- cubic Pa₃Tl₄SbO₁₂ in Im3̄m, no. 229: HSE06 hybrid DFT calculated energy gap including spin-orbit interaction 3.39 eV
- tetragonal Sn₃InMg₁₂ in P4/mmm, no. 123: r2SCAN meta-GGA main component Vzz of the EFG tensor at In -1.98 ×10²¹ V/m², indium electric field gradient (EFG) asymmetry parameter 0.00, magnitude of e²qQ/h at the In site 37.0 MHz, maximum indium nuclear quadrupole resonance (NQR) frequency 6.17 MHz
- hexagonal SnPdMg in P6̄2m, no. 189: r2SCAN meta-GGA Im ε_inter at ħω = 0.5 eV 64, Im ε_inter at ħω = 0.75 eV 50, Im ε_inter at ħω = 1 eV 51, Im ε_inter at ħω = 1.25 eV 23, Im ε_inter at ħω = 1.5 eV 26, Im ε_inter at ħω = 2 eV 16
- monoclinic BiY₅P₆ in C2/m, no. 12: r2SCAN meta-GGA electronic band gap at the r2SCAN level without SOC 0.07 eV
- orthorhombic WV₃ in Cmcm, no. 63: r2SCAN meta-GGA plasma energy 4.79 eV, RMS Fermi velocity 3.38 ×10⁵ m/s, product of resistivity and mean free path 7.89 ×10⁻¹⁶ Ω m², minimum plasma energy ħω_p 3.36 eV, largest principal plasma frequency 6.15 eV, best-axis ρλ 4.96 ×10⁻¹⁶ Ω m²
- monoclinic La₄PTe₂Se in P2/m, no. 10: r2SCAN+rVV10 lightness (L*) 49, CIELAB a* -8, CIELAB b* -11, colour coordinate C* (CIELAB) 13
- monoclinic Ir₂TaSc in Pm, no. 6: r2SCAN meta-GGA lightness (L*) 78, CIELAB a* 0.00, CIELAB b* 2, colour coordinate C* (CIELAB) 2
- trigonal UCaNaBr₆ in P3̄1c, no. 163: r2SCAN+U magnetic moment 0.33 μB/atom
- hexagonal Cu₆ZrHf₂ in P6/mmm, no. 191: r2SCAN meta-GGA DOS at EF with SOC 0.41 per eV per atom, cohesive energy Ec including the spin-orbit interaction 4.70 eV/atom
- monoclinic MnMgSb₂S₄Br₂ in C2/m, no. 12: r2SCAN+rVV10 me* 0.56 mₑ
- CoRh2Pd in R3m: r2SCAN meta-GGA mean Bader atomic volume of cobalt 10.6 Å³, mean Bader atomic volume of rhodium 14.5 Å³, mean Bader atomic volume of palladium 14.4 Å³
- orthorhombic In₄Cu₂Sr in Pnma, no. 62: r2SCAN meta-GGA minimum Cu–In interatomic distance 2.70 Å, minimum Sr–In interatomic distance 3.31 Å
- rhombohedral Lu₂CaK₇B₁₅O₃₀ in R32, no. 155: r2SCAN meta-GGA mean atomic volume 13.5 Å³/atom [lab value: volume 13.51 Å³/atom (296 K, diffraction)]
- orthorhombic Co₂LaPN in Cmcm, no. 63: r2SCAN meta-GGA reflectance (λ = 450 nm) 39 %, reflectance (λ = 550 nm) 41 %, reflectance (λ = 633 nm) 46 %, reflectance (λ = 650 nm) 47 %
- tetragonal Sn₂Ti₆O in I4/mmm, no. 139: r2SCAN meta-GGA mean Bader atomic volume of titanium 13.1 Å³, mean Bader atomic volume of tin 28.4 Å³, mean Bader atomic volume of oxygen 10.5 Å³
- monoclinic WCd₂AgO₆ in C2/m, no. 12: r2SCAN meta-GGA b-axis hole mass mh,b 6.1 mₑ, hole effective mass at 11° from the normal to the ab plane 7.9 mₑ, hole effective mass at 11 degrees from the crystallographic a direction 17 mₑ